First-principles data

DFT (PBEsol) gives CdSiPBi (I2_12_12_1, #24) a Hill-averaged shear modulus G_H of 21.96 GPa, a modulus of elasticity (Hill average) of 58.10 GPa, a polycrystalline Poisson's ratio ν (Hill average) of 0.323, a polycrystalline longitudinal sound velocity of 3.726 km/s, an aggregate shear-wave velocity V_S of 1.907 km/s and an elastic Debye temperature θ_D of 214.3 K.
HSE06 hybrid DFT gives La2NCl (R-3m, #166) (remark: without LO-TO splitting) a highest-frequency Γ mode without LO–TO splitting of 367 cm-1.
HSE06 hybrid DFT predicts that TiAl3-type TaNi3 (biaxially strained by -2.4% in the (001) plane) has a volume of 11.6 A^3/atom. Measurements on unstrained TaNi3 (I4/mmm) find a volume of 12.26 Å³/atom (diffraction).
SevenNet-0 (machine-learned potential) predicts that HfZr3V4Sn4 (Amm2, #38) (remark: doubtful: it relaxed to a cell whose proportions differ from the given one's by over 8%) has an aggregate shear-wave velocity V_S of 1.755 km/s and an elastic Debye temperature θ_D of 215.5 K.
HSE06 hybrid DFT gives PdO2F (C2221) an E_form of -0.35 eV per atom.
r2SCAN meta-GGA predicts that Sr3STe2 (P-3m1, #164) has a B_0 of 39 GPa.
HSE06 hybrid DFT gives K2Mg2Si2O7 (P-31m, #162) (P = 1.5 GPa) a (V − V_0)/V_0 of -1.223 %.
r2SCAN meta-GGA predicts that NbCoPb (F-43m) (on the lattice of NbIrPb) has a net magnetization of 0.00 Bohr magnetons per atom.